DFT results

At the SevenNet-0+D3(BJ) (machine-learned potential) level, HCu2PO5 (Pnnm) shows a formation enthalpy of -1.29 eV per atom. Measurements on HCu2PO5 (Pnnm) find a formation enthalpy of -1384 kJ/mol (powder, 298.15 K, acid-solution calorimetry in 5 N HCl).
At the PBEsol level, the (100) surface of MnP-type NiSi (Pnma) (12.8 Å film) shows a surface formation energy of 2.44 J m-2.